Calculated properties

PW91 gives RbGaCuN2 (space group P-4m2) a density of states within about 0.2 eV of the Fermi level of 0.782 states/eV per atom.

LAK predicts that V3RuCo2Si3 (space group Imm2) (+2.4% biaxial strain in the (001) plane) has a density of states within about 0.2 eV of the Fermi level of 0.499 states/eV per atom.

DFT-PBE predicts that TaW3 (space group Ama2) (+1.5% uniaxial strain along [001]) has a volume of 17.0 Å³/atom.

GFN1-xTB (tight binding) predicts that SnSi2 (space group P6/mmm) (remark: doubtful: it relaxed to a cell whose proportions differ from the given one's by over 8%) has an energy relative to the C2/m structure of 175.6 meV/atom.

PBE+U gives Ca2V2Ta2O9 (space group P-3c1) a net magnetic moment of 0.00 μB/atom.

DFT-PBEsol predicts that Ti3GeO8 (space group Cm) (+3% biaxial strain in the (100) plane) (remark: doubtful) has a hole mass (harmonic mean over directions) of 1.965 m_e.

DFT-PBEsol predicts that Nb4AsP3 (space group C2) (+1% uniaxial strain along [010]) has a volume of 16.0 Å³/atom.

DFT-HSE06 predicts that a sheet of ZrSn3S8 (+1.2% biaxial strain in its plane) has an ionization energy of 7.37 eV.

DFT-PBEsol predicts that AuCuSnBi (space group P3m1) has a lowest optical phonon at the zone centre (negative if imaginary) of 74.23 cm⁻¹.

HSE06@PBE predicts that LaTaO4 (space group P-4m2) (on the lattice of LuTaO4) has a theoretical band gap of 3.29 eV.

PET-OMat-S (machine-learned potential) predicts that TiV2 (space group Fd-3m) has an elastic constant C11 of 111.8 GPa, an elastic constant C12 of 130.5 GPa and an elastic constant C44 of -0.14 GPa.

DFT-PBEsol gives Al2PAs (space group R3m) (remark: without LO-TO splitting) a highest zone-center phonon frequency of 416 cm-1.

DFT-PBE predicts that MnCoNi2 (space group Pmmm) (-1.5% uniaxial strain along [001]) has a volume of 11.1 Å³/atom.

DFT-PBEsol predicts that CsCl-type lithium auride has a density of 11.71 g/cm³, a mean distance to the nearest neighbour of 2.658 Å, a lattice constant a of 3.069 Å and a mean distance from the Li site to its 8 nearest neighbours of 2.658 Å.

DFT (LDA) predicts that marcasite-type iron diphosphide (space group Pnnm) (+1.5% biaxial strain in the (001) plane) has a theoretical band gap of 0.29 eV. Measurements on unstrained FeP2 (Pnnm) find a band gap of 0.37 eV.

DFT-PBEsol predicts that PdCoGe2 (space group Pmn21) has a density of 9.042 g/cm³, a mean distance to the nearest neighbour of 2.382 Å, a lattice constant a of 3.401 Å, a lattice constant b of 5.501 Å, a lattice constant c of 6.099 Å and a mean distance from the Co site to its 10 nearest neighbours of 2.625 Å.

SevenNet-0 (machine-learned potential) predicts that zinc-blende SiGe (space group F-43m) (-0.75% biaxial strain in the (001) plane) has an energy relative to the unstrained cell of 0.866 meV/atom and a mean in-plane stress, positive in tension of -0.849 GPa.

DFT (LDA) predicts that a freestanding sheet of W2S3Se (+1% uniaxial strain along a shortest lattice vector) (remark: doubtful) has an ionization energy of 5.60 eV.

DFT-PBEsol gives lonsdaleite germanium (+1% uniaxial strain along [11-20]) (remark: without LO-TO splitting) a highest zone-center phonon frequency of 287 cm-1. Experiment gives unstrained Ge (4-layer polytype, P63/mmc) a highest zone-centre phonon of 299 cm⁻¹ (powder, Raman).

PET-MAD-S 1.6 (machine-learned potential) predicts that Ca2NbSnO6 (space group I4/m) has a volume of 12.6 Å³/atom.

DFT-PBE predicts that Ruddlesden-Popper Ba2PbO4 (space group I4/mmm) (at 10 GPa) has a lowest optical phonon at the zone centre (negative if imaginary) of 89.62 cm⁻¹.

PET-OMat-S (machine-learned potential) predicts that TiZn2 (space group Fd-3m) (started as Fd-3m) has a formation energy of -0.20 eV/atom.

DFT-PBE gives MgCoTi2O6 (space group R3) (+3.6% uniaxial strain along [1-100], other dimensions held) a net magnetic moment of 0.30 μB/atom.

PBEsol+U gives CdZnSSe (space group P3m1) a volume of 23.3 Å³/atom.